Calculations on hexagonal diamond Sn in P63/mmc (started as P63/mmc) with WC yield a mean atomic volume of 34.8 A^3/atom. When Sn (I41/amd) is measured, the volume is 27.05 Å³/atom (diffraction).
With DFT (PBE), we obtain for NiTaSi in No. 216 a mean atomic volume of 15.2 A^3/atom.
Calculations on WSiC₂ in No. 6 with DFT-LDA yield a mean atomic volume of 11.3 A^3/atom.
With DFT (PBE), we obtain for rock-salt indium(III) nitride in No. 225 a mean atomic volume of 13.0 A^3/atom. In experiments on InN (P63mc), the volume is 15.39 Å³/atom (diffraction).
Calculations on AlNa₂BC₂ in No. 187 (under an applied pressure of 6 GPa) with DFT (PBEsol) yield a mean atomic volume of 11.6 A^3/atom.
Calculations on zinc-blende tin carbide in No. 216 with r²SCAN+rVV10 yield a mean atomic volume of 16.0 A^3/atom.
Calculations on SnSi₂O₆ in No. 5 (+1.2% biaxial strain parallel to (010)) with MACE-MPA-0 (machine-learned potential) yield a mean atomic volume of 15.2 A^3/atom.
Calculations on GaIn₅Sb₃As₃ in No. 8 with optB88-vdW yield a mean atomic volume of 32.3 A^3/atom.